We ran GGA-PBE on ZrWTe8 (No. 89) and found that its bulk modulus is 32 GPa.

Measurements on Sn3N4 (Fd-3m) find a bulk modulus of 158 GPa (powder, high-pressure X-ray diffraction in argon). When Sn3N4 (No. 159) is calculated with SevenNet-0+D3(BJ) (machine-learned potential), the bulk modulus is 96 GPa.

We ran PET-OMAD-S (machine-learned potential) on LiAgCl2 (No. 123) and found that its bulk modulus is 46 GPa.

We ran PET-MAD-S 1.6 (machine-learned potential) on Pb3Sn2S4Se (No. 160) and found that its bulk modulus is 54 GPa.

When HfTiN2 (P-6m2) is calculated with SevenNet-0 (machine-learned potential), the bulk modulus is 279 GPa.

When CdS (wurtzite, P63mc) is measured, the bulk modulus is 62 GPa (298 K). We ran Stillinger-Weber (force field) on zinc-blende CdS (No. 216) and found that its bulk modulus is 61 GPa.

When HfSnGe2O8 (I-4m2) is calculated with MACE-MPA-0 (machine-learned potential), the bulk modulus is 191 GPa.

We ran GFN1-xTB (tight binding) on InGa4P2As3 (No. 160) and found that its bulk modulus is 63 GPa.

We ran GFN1-xTB (tight binding) on Ge5Si7 (No. 8) and found that its bulk modulus is 79 GPa.

When Pb5S4Se (No. 139) is calculated with PET-OMAD-S (machine-learned potential), the bulk modulus is 53 GPa.

When Ni3Al4 (C2/m) is calculated with EAM (force field), the bulk modulus is 135 GPa.

We ran PET-OMat-S (machine-learned potential) on CoPd2Ni2 (No. 107) and found that its bulk modulus is 176 GPa.